At the DFT-PBEsol level, CsRbCd2SbAs (space group P4mm) shows a D(E) averaged from about 0.4 eV below to about 0.4 eV above EF of 0.091 states/eV per atom and a relative energy vs. Imm2 ordering of 4.548 meV atom⁻¹. At the DFT-HSE06 level, Sc6IrCo5 (space group Cmmm) shows a D(E) averaged from about 0.4 eV below to about 0.4 eV above EF of 0.308 states/eV per atom, a spin polarization near the Fermi level of -2.67 % and a largest local magnetic moment (spin contribution) of 1.351 Bohr magnetons. According to DFT (LDA), HfNbSnS6 (space group P-31m) has a D(E) averaged from about 0.4 eV below to about 0.4 eV above EF of 0.362 states/eV per atom. According to DFT-HSE06, Ga6N2P3As (space group P3m1) has a D(E) averaged from about 0.4 eV below to about 0.4 eV above EF of 0.032 states/eV per atom. At the DFT-PBEsol level, Ti2W2CoAl7 (space group Imm2) shows a D(E) averaged from about 0.4 eV below to about 0.4 eV above EF of 0.726 states/eV per atom. According to DFT-HSE06, WCo4NiSi9 (space group R3m) (-3.6% uniaxial strain along [1-100]) has a D(E) averaged from about 0.4 eV below to about 0.4 eV above EF of 0.259 states/eV per atom. According to DFT-PBEsol, HfFe2Pd9 (space group P4/mmm) (+2% biaxial strain in the (110) plane) has a D(E) averaged from about 0.4 eV below to about 0.4 eV above EF of 0.847 states/eV per atom, a spin polarization near the Fermi level of -35.33 %, a largest local magnetic moment (spin contribution) of 3.415 Bohr magnetons, an energy relative to the unstrained structure of 12.04 meV atom⁻¹ and a mean biaxial stress (tension positive) of 6.532 GPa. At the vdW-DF-cx level, Ti8SiC3 (space group R-3m) shows a D(E) averaged from about 0.4 eV below to about 0.4 eV above EF of 0.713 states/eV per atom. According to DFT-PBEsol, Hf5TiRh8In2 (space group P2/m) (+1.2% biaxial strain in the (100) plane) has a D(E) averaged from about 0.4 eV below to about 0.4 eV above EF of 0.711 states/eV per atom, an energy relative to the unstrained structure of 3.734 meV atom⁻¹ and a mean biaxial stress (tension positive) of 3.005 GPa. At the SCAN+rVV10 level, Ti8AsP3Sb4 (space group I4/mmm) shows a D(E) averaged from about 0.4 eV below to about 0.4 eV above EF of 0.620 states/eV per atom. At the DFT (LDA) level, Ta5Nb3Mn4In4 (space group I4mm) shows a D(E) averaged from about 0.4 eV below to about 0.4 eV above EF of 0.703 states/eV per atom. At the OFR2 level, IrRh5Al8 (space group P2/m) shows a D(E) averaged from about 0.4 eV below to about 0.4 eV above EF of 0.423 states/eV per atom. At the DFT-PBEsol level, Ba4CuAgAu2O8 (space group I4/mmm) (at 2.5 GPa) (remark: doubtful: the average over energy may be far from the value at the Fermi level itself, and can even change the other way) shows a D(E) averaged from about 0.4 eV below to about 0.4 eV above EF of 0.631 states/eV per atom. At the AM05 level, Tl2BiO5 (space group C2/c) shows a D(E) averaged from about 0.4 eV below to about 0.4 eV above EF of 0.207 states/eV per atom. At the LAK level, pyrite-type PtBi2 (space group Pa-3) shows a D(E) averaged from about 0.4 eV below to about 0.4 eV above EF of 0.399 states/eV per atom. At the DFT-PBEsol level, ZrNi2Ge3 (space group I4/mmm) shows a D(E) averaged from about 0.4 eV below to about 0.4 eV above EF of 0.410 states/eV per atom. According to optB88-vdW, L10 PtFe (space group P4/mmm) (-0.8% biaxial strain in the (001) plane) (remark: not the ground state) has a D(E) averaged from about 0.4 eV below to about 0.4 eV above EF of 1.220 states/eV per atom and a largest local magnetic moment (spin contribution) of 2.856 Bohr magnetons. Experiment gives PtFe (P4/mmm) an ordered moment of 2.8 μB (for Fe, by neutron diffraction, on a bulk sample). At the DFT-r2SCAN level, Pt4ZrSTe9 (space group Cm) shows a D(E) averaged from about 0.4 eV below to about 0.4 eV above EF of 0.242 states/eV per atom. According to DFT-HSE06, TaRuP (space group Pnma) has a D(E) averaged from about 0.4 eV below to about 0.4 eV above EF of 0.185 states/eV per atom. At the DFT-PBEsol level, Ti2VTe4 (space group P-1) shows a D(E) averaged from about 0.4 eV below to about 0.4 eV above EF of 0.744 states/eV per atom and a largest local magnetic moment (spin contribution) of 1.858 Bohr magnetons. According to DFT (LDA), PbGe14Si (space group P3m1) has a D(E) averaged from about 0.4 eV below to about 0.4 eV above EF of 0.100 states/eV per atom. At the DFT-HSE06 level, ZrC12 (space group Fm-3m) shows a D(E) averaged from about 0.4 eV below to about 0.4 eV above EF of 0.333 states/eV per atom. At the DFT-PBEsol level, TiAl2 (space group I41/amd) (at 15 GPa) shows a D(E) averaged from about 0.4 eV below to about 0.4 eV above EF of 0.402 states/eV per atom. At the TASK level, ZrPtGe (space group Pnma) (+0.5% biaxial strain in the (001) plane) shows a D(E) averaged from about 0.4 eV below to about 0.4 eV above EF of 0.196 states/eV per atom. According to DFT-PBEsol, Cu2CdSnS4 (space group P1) has a D(E) averaged from about 0.4 eV below to about 0.4 eV above EF of 0.293 states/eV per atom and a relative energy vs. I-42m ordering of 73.36 meV atom⁻¹. At the OFR2 level, MgHfRh4Zn2 (space group P4/mmm) (P4/mmm order with 100% unlike pairs) shows a D(E) averaged from about 0.4 eV below to about 0.4 eV above EF of 0.394 states/eV per atom. According to HSEsol, PdAgZnAl (space group P-43m) has a D(E) averaged from about 0.4 eV below to about 0.4 eV above EF of 0.243 states/eV per atom. At the DFT-r2SCAN level, Cu2CrSiSe4 (space group Pmn2_1) shows a D(E) averaged from about 0.4 eV below to about 0.4 eV above EF of 0.282 states/eV per atom, a spin polarization near the Fermi level of 96.91 % and a largest local magnetic moment (spin contribution) of 3.838 Bohr magnetons. At the LDA (VWN) level, L10 FePd (spins up-up-down) shows a D(E) averaged from about 0.4 eV below to about 0.4 eV above EF of 1.429 states/eV per atom, a spin polarization near the Fermi level of -8.56 %, a largest local magnetic moment (spin contribution) of 2.747 Bohr magnetons and an energy difference E − E(ferromagnetic start) of 176.7 meV per Fe atom. In the lab, FePd (P4/mmm) shows an ordered moment of 3.01 μB (for Fe, extrapolated from room temperature to 0 K, by neutron diffraction). According to BEEF-vdW, ordered NiSe1.5S0.5 (space group C2/m) (C2/m order with 42% unlike pairs) has a D(E) averaged from about 0.4 eV below to about 0.4 eV above EF of 0.494 states/eV per atom. At the DFT (LDA) level, Ni5Cu3In4 (space group P3m1) shows a D(E) averaged from about 0.4 eV below to about 0.4 eV above EF of 0.578 states/eV per atom. At the DFT-PBEsol level, Co2Ni2AlSn (space group Pmc2_1) shows a D(E) averaged from about 0.4 eV below to about 0.4 eV above EF of 0.937 states/eV per atom, a spin polarization near the Fermi level of -44.08 % and a largest local magnetic moment (spin contribution) of 0.888 Bohr magnetons.